SevenNet-0 (machine-learned potential) run on InGa4Al3N8 in Cm, +3% uniaxial strain along [001], other dimensions held finished: E_strained − E_unstrained = 9.954 meV/atom, longitudinal stress in uniaxial tension (+) or compression (−) = 8.871 GPa
DFT-PBEsol run on BaCaHf₂O₆ in Pm (remark: doubtful) finished: direction-averaged hole mass mh (harmonic mean) = 1.701 m₀
DFT-PBE run on wurtzite GaP, ε_biax = +3% in the (0001) plane, all other strains zero (remark: doubtful) finished: static k value = 13.5 [measured: unstrained GaP (zincblende, F-43m): static permittivity = 11.1 (300 K)]
PET-OMat-S (machine-learned potential) run on Fe6CoPd in Amm2 finished: volume = 12.3 Å³ per atom
r2SCAN+rVV10 run on PbCdSSe in R3m finished: direction-averaged hole mass mh (harmonic mean) = 0.539 m₀
rSCAN run on Au in Im-3m finished: volume = 17.8 Å³ per atom [measured: Au (Fm-3m): volume = 16.88 Å³/atom (293 K, diffraction)]
WC run on Mg₂AgCd in Fm3̄m (remark: without LO-TO splitting) finished: maximum zone-center phonon frequency (no LO-TO splitting) = 247 cm-1
HSE06@PBE run on vacancy-ordered double perovskite Rb₂ZrCl₆ in Fm3̄m finished: theoretical band gap Eg = 5.32 eV
PBE+D3(BJ) run on W₃MoTeSe₇ in Pm, -3% isotropic strain within the (001) plane finished: volume = 20.3 Å³ per atom
DFT-r2SCAN run on Co₄SiGe₃ in Pm finished: mass density = 8.039 g/cm³, average nearest-neighbor distance ⟨dNN⟩ = 2.306 Å, unit cell dimension a = 5.340 Å, b = 3.066 Å, lattice parameter c = 6.077 Å, lattice angle β of the conventional cell = 90.14 °
DFT-PBEsol run on BaAlGeH in P3m1 (remark: doubtful) finished: static k value = 20.4
DFT-r2SCAN run on SrGa₂ in P6/mmm finished: DOS within ~0.2 eV of EF = 0.385 states/eV per atom, avg. Fermi velocity vF = 6.079 10⁵ m/s
PET-OMat-S (machine-learned potential) run on MnS in P63/mmc, -2.4% uniaxial strain along [0001] finished: E_strained − E_unstrained = 2.630 meV/atom, longitudinal stress in uniaxial tension (+) or compression (−) = -2.789 GPa
optB88-vdW run on Hf₃S₄Se₂ in P3̄m1, +1.5% isotropic strain within the (0001) plane finished: theoretical band gap Eg = 0.84 eV
DFT-r2SCAN run on Ti₂CuNiAl₈ in P4/mmm finished: DOS within ~0.4 eV of EF = 0.668 states/eV per atom, spin polarization near the Fermi level = -15.41 %, highest spin moment of any atom = 0.520 μB
DFT-r2SCAN run on Ni3In2Sb2 in C2/m finished: DOS within ~0.2 eV of EF = 0.388 states/eV per atom